DFT results

[sX-LDA] Sr₂ZrTiO₆ (C2/m), Ba replacing Sr (Ba_Sr), substitution level 1/6: theoretical largest eigenvalue gap in the neighborhood of the Fermi level = 4.075 eV, theoretical energy of the lowest unoccupied state relative to the highest occupied state = 4.075 eV
[DD-RSH-CAM] tetragonal strontium titanate (I4/mcm), Ba replacing Sr (Ba_Sr), substitution level 1/8: theoretical largest eigenvalue gap in the neighborhood of the Fermi level = 4.153 eV, theoretical energy of the lowest unoccupied state relative to the highest occupied state = 4.153 eV [lab value: undoped SrTiO3 (perovskite, I4/mcm): band gap 3.22 eV (single crystal, 8 K, photoluminescence)]
[HSE03] V₂O₃F₃ (P1) (remark: doubtful: the cell isn't fully relaxed): theoretical largest eigenvalue gap in the neighborhood of the Fermi level = 2.865 eV, theoretical energy of the lowest unoccupied state relative to the highest occupied state = 2.865 eV, maximum atom-resolved spin moment = 0.776 Bohr magnetons
[SOGGA11-X] BaTiNiP₂ (I4̄m2), neutral Ti-on-Ni antisite (Ti_Ni), supercell of 25 atoms (remark: doubtful): theoretical largest eigenvalue gap in the neighborhood of the Fermi level = 0.637 eV, theoretical energy of the lowest unoccupied state relative to the highest occupied state = 0.000 eV
[DD-RSH-CAM] InGa₃N₄ (Pmm2), neutral Ga vacancy (V_Ga) (site 1 of 2), supercell of 32 atoms (remark: doubtful): theoretical largest eigenvalue gap in the neighborhood of the Fermi level = 1.441 eV [lab value: InGa3N4 (alloy, P63mc): band gap 2.55 eV (film, 105 nm, 295 K, optical transmission)]
[r²SCAN] BaSrAg2Te2F2 (P4mm): theoretical largest eigenvalue gap in the neighborhood of the Fermi level = 1.919 eV, theoretical energy of the lowest unoccupied state relative to the highest occupied state = 1.919 eV
[HSE06] Rb₂ZrBr₆ (I4/m): theoretical largest eigenvalue gap in the neighborhood of the Fermi level = 3.827 eV, theoretical energy of the lowest unoccupied state relative to the highest occupied state = 3.827 eV
[HSE06] Mg₅ZnO₆ (P3̄m1): theoretical largest eigenvalue gap in the neighborhood of the Fermi level = 5.377 eV, theoretical energy of the lowest unoccupied state relative to the highest occupied state = 5.377 eV
[HSE06@PBE] rutile magnesium fluoride (P4₂/mnm), Se replacing F (Se_F), -1% biaxial strain in the (001) plane, 1/16 doping: theoretical largest eigenvalue gap in the neighborhood of the Fermi level = 3.149 eV, theoretical energy of the lowest unoccupied state relative to the highest occupied state = 1.832 eV, total spin magnetic moment of the cell = 1 Bohr magnetons, maximum atom-resolved spin moment = 0.367 Bohr magnetons [lab value: undoped MgF2 (P42/mnm): optical gap 11.8 eV (single crystal)]
[r2SCAN+rVV10] CsCu₃O₂ (P3̄m1), Ni replacing Cu (Ni_Cu), substitution level 1/18 (remark: doubtful): theoretical largest eigenvalue gap in the neighborhood of the Fermi level = 0.685 eV
[DD-RSH-CAM] NaIn2GaF6 (Fm-3m), Pb substituting for Ga, 1 in 4: theoretical largest eigenvalue gap in the neighborhood of the Fermi level = 3.434 eV, theoretical energy of the lowest unoccupied state relative to the highest occupied state = 0.000 eV, total spin magnetic moment of the cell = 1 Bohr magnetons, maximum atom-resolved spin moment = 0.101 Bohr magnetons
[HSE12s] zinc indium sulfide, Pb replacing In (Pb_In) (4-fold site) in a sheet, substitution level 1/8: theoretical largest eigenvalue gap in the neighborhood of the Fermi level = 1.434 eV, theoretical energy of the lowest unoccupied state relative to the highest occupied state = 0.000 eV
[GGA-PBEsol] Cd₂SeTe (Pmm2): theoretical largest eigenvalue gap in the neighborhood of the Fermi level = 0.413 eV, theoretical energy of the lowest unoccupied state relative to the highest occupied state = 0.413 eV
[HSE06] BaRuSbO₆ (P312), neutral Cu interstitial (Cuᵢ), supercell of 27 atoms: theoretical largest eigenvalue gap in the neighborhood of the Fermi level = 0.991 eV, theoretical energy of the lowest unoccupied state relative to the highest occupied state = 0.625 eV, total spin magnetic moment of the cell = 8 Bohr magnetons, maximum atom-resolved spin moment = 1.774 Bohr magnetons
[HSE06] ZrAuIn (F-43m), Tl substituting for In, 1 in 8: theoretical largest eigenvalue gap in the neighborhood of the Fermi level = 0.676 eV, theoretical energy of the lowest unoccupied state relative to the highest occupied state = 0.676 eV
[HSEsol] M-type LuTaO4 (C2/c): theoretical largest eigenvalue gap in the neighborhood of the Fermi level = 5.555 eV, theoretical energy of the lowest unoccupied state relative to the highest occupied state = 5.555 eV
[GW (G0W0 from r2SCAN)] Ga₈TeSe₆S (P3m1), neutral Se vacancy (V_Se) (site 3 of 6), supercell of 48 atoms: theoretical largest eigenvalue gap in the neighborhood of the Fermi level = 0.910 eV, theoretical energy of the lowest unoccupied state relative to the highest occupied state = 0.910 eV
[OFR2] Na₃InP₂ (P2₁/c), Ge replacing In (Ge_In) (site 1 of 2), substitution level 1/8: theoretical largest eigenvalue gap in the neighborhood of the Fermi level = 0.727 eV, theoretical energy of the lowest unoccupied state relative to the highest occupied state = 0.000 eV [lab value: undoped Na3InP2 (P21/c): band gap 1.37 eV (powder, UV-Vis reflectance)]
[HSE06] Ga6AlAs7 (C2): theoretical largest eigenvalue gap in the neighborhood of the Fermi level = 1.568 eV, theoretical energy of the lowest unoccupied state relative to the highest occupied state = 1.568 eV
[DD-PBE0] K₂H₂AlOF₅ (Cmcm), Ge replacing Al (Ge_Al), substitution level 1/4 (remark: doubtful): theoretical largest eigenvalue gap in the neighborhood of the Fermi level = 5.020 eV
[r2SCAN50] RbSnBi (P6₃mc), neutral O interstitial (Oᵢ), supercell of 24 atoms (remark: doubtful): theoretical largest eigenvalue gap in the neighborhood of the Fermi level = 1.286 eV, theoretical energy of the lowest unoccupied state relative to the highest occupied state = 1.286 eV
[PBE0-1/3] Y₃BiO₆ (R3̄): theoretical largest eigenvalue gap in the neighborhood of the Fermi level = 5.134 eV, theoretical energy of the lowest unoccupied state relative to the highest occupied state = 5.134 eV
[r²SCAN] Sc2InGaN4 (Pmmm): theoretical largest eigenvalue gap in the neighborhood of the Fermi level = 0.825 eV, theoretical energy of the lowest unoccupied state relative to the highest occupied state = 0.825 eV
[DD-RSH-CAM] zinc-blende ZnTe, Cd replacing Zn (Cd_Zn), 12.5% Cd substitution: theoretical largest eigenvalue gap in the neighborhood of the Fermi level = 2.341 eV, theoretical energy of the lowest unoccupied state relative to the highest occupied state = 2.341 eV [lab value: undoped ZnTe (zinc blende, F-43m): band gap 2.25 eV]